* NaLiB2O4 (P21): r²SCAN total magnetic moment per atom 0.00 μ_B/atom
* CuNi3MnO5 (Cm): r2SCAN+U largest atomic magnetic moment 4.12 μB, volume magnetization μ_0M 0.00 T, energy gain of the FM state over the most stable alternative spin configuration -57 meV per magnetic atom
* KVF6 (Fm-3m): PBE enthalpy of formation -2.87 eV/atom
* Cs2NaLaAs2 (Ibam): r²SCAN calculated density 4.14 g/cm^3, energy above the convex hull of competing phases 1 meV per atom, E_coh per atom 2.94 eV/atom
* AgMnInTe3 (Cm): r²SCAN calculated density 5.51 g/cm^3, energy above the convex hull of competing phases 11 meV per atom, E_coh per atom 2.98 eV/atom
* ScAl(OH)6 (P2_1): r2SCAN+rVV10 atomic volume 7.6 A^3/atom
* Ba2YbNbO6 (Fm-3m): r²SCAN enthalpy of formation -3.30 eV/atom
* Cs3AuO2 (Ibam): r2SCAN+rVV10 total magnetic moment per atom 0.00 μ_B/atom
* Ti2NbO3 (P-62m): r²SCAN total magnetic moment per atom 0.00 μ_B/atom
* RbTaS3 (P6_3mc): r2SCAN+rVV10 total magnetic moment per atom 0.00 μ_B/atom
* antifluorite Mg2Pb: r2SCAN+rVV10 calculated density 5.39 g/cm^3, energy above the convex hull of competing phases -40 meV per atom, E_coh per atom 2.40 eV/atom; vs expt.: density 5.1 g/cm³ (antifluorite)
* KVOF3 (Cmc21): r2SCAN+rVV10 enthalpy of formation -3.08 eV/atom
* Mn6SiBC2 (Amm2): r²SCAN atomic volume 10.2 A^3/atom
* LiBeN (P21/c): PBE shear elastic modulus 65 GPa, modulus of elasticity 158 GPa
* Si (Ia-3): r²SCAN enthalpy of formation 0.19 eV/atom
* Cs5Nb2S4Cl9 (Immm): PBE enthalpy of formation -1.57 eV/atom
* Li2AgF6 (P21/c): r²SCAN enthalpy of formation -1.98 eV/atom
* La2Rh5B4 (Fmmm): r²SCAN bulk modulus B 186 GPa
* Mn4Pt3CuSb4 (P-43m): r²SCAN largest atomic magnetic moment 4.15 μB, volume magnetization μ_0M 0.85 T, absolute DOS spin polarization at E_F 51 %, energy gain of the FM state over the most stable alternative spin configuration 108 meV per magnetic atom
* SrGeTeO6 (P312): HSE06 total magnetic moment per atom 0.00 μ_B/atom
* CaCrO2 (P4/mmm): r2SCAN linear response magnon bandwidth from linear-response theory 180 meV, Weiss temperature from linear-response exchange parameters -1228 K, magnon velocity from linear response 72.6 km/s
* W4CoSi (I422): r²SCAN atomic volume 14.2 A^3/atom
* YSc2Si2 (P4/mbm): r²SCAN enthalpy of formation -0.67 eV/atom
* LaGaO3 (Imma): r²SCAN atomic volume 11.8 A^3/atom; vs expt.: LaGaO3 (Pnma): volume 11.78 Å³/atom (diffraction)